Computed values

alpha-elemental tin (+3% biaxial strain parallel to (001)) was studied in DFT (PBE) (remark: without LO-TO splitting), where its highest zone-center phonon equals 167 cm⁻¹. Experiment gives Sn (diamond cubic (alpha-Sn), Fd-3m) a highest zone-centre phonon of 198 cm⁻¹ (film, 300 K, Raman spectroscopy).

Within DFT (PBEsol), Ca2PI [R-3m] (remark: without LO-TO splitting) is found to have a highest zone-center phonon of 255 cm⁻¹.

Within DFT (PBEsol), wurtzite GeC [P63mc] (at 3 GPa) (remark: without LO-TO splitting) is found to have a highest zone-center phonon of 779 cm⁻¹.

Within SevenNet-l3i5 (machine-learned potential), cubic tantalum(IV) carbide (-0.5% biaxial strain parallel to (001)) (remark: without LO-TO splitting) is found to have a highest zone-center phonon of 511 cm⁻¹.

LiMg [#187] was studied in DFT (PBE) (remark: without LO-TO splitting), where its highest zone-center phonon equals 308 cm⁻¹.

Within DFT (PBEsol), SiO2 (silicon(IV) oxide) [#9] (under 9 GPa) (remark: doubtful: the cell isn't fully relaxed; without LO-TO splitting) is found to have a highest zone-center phonon of 1272 cm⁻¹. Measurements on SiO2 (rutile (stishovite), P42/mnm) at ambient pressure find a highest zone-centre phonon of 967 cm⁻¹ (Raman scattering).

Within DFT (PBEsol), AuGaO2 [#166] (remark: without LO-TO splitting) is found to have a highest zone-center phonon of 663 cm⁻¹.

B2 rhodium aluminide [#221] (constrained to the RhGa lattice) was studied in DFT-LDA (remark: without LO-TO splitting), where its highest zone-center phonon equals 274 cm⁻¹.

hcp rhenium [#194] (under 2 GPa) was studied in EAM (force field) (remark: without LO-TO splitting), where its highest zone-center phonon equals 251 cm⁻¹.

NiSi3P4 [#121] (-4.5% biaxial strain parallel to (001)) was studied in DFT (PBEsol) (remark: without LO-TO splitting), where its highest zone-center phonon equals 532 cm⁻¹.

Within r2SCAN meta-GGA, B2 ruthenium monoaluminide [#221] (+4.5% [110]/[001] shear strain) (remark: without LO-TO splitting) is found to have a highest zone-center phonon of 355 cm⁻¹.

Within DFT (PBE), NaCl-type hafnium monoboride (remark: without LO-TO splitting) is found to have a highest zone-center phonon of 454 cm⁻¹.